At the PBEsol level, CuAu-I ordered As2GaIn (+1.6% equibiaxial strain in (001)) shows a strain energy per atom of 3.406 meV per atom and a mean in-plane stress σ∥ (positive = tensile) of 1.349 GPa.

According to SevenNet-l3i5 (machine-learned potential), AlB3N4 (space group Imm2) (remark: doubtful: it includes the strain energy of another functional's geometry) has an E_f of -0.8 eV per atom.

In experiments on F2Pb (Pnma), the volume is 16.01 Å³/atom (diffraction). According to PBEsol, orthorhombic F2Pb has an atomic volume of 16 A^3/atom.

Experiment gives In0.5Ga0.5N (alloy, wurtzite, P63mc) a band gap of 1.75 eV (film, 295 K, optical absorption). At the PBEsol level, GaInN2 (space group #115) (uniaxial strain ε = +1% along [110]) shows a calculated band gap Eg of 0.3 eV.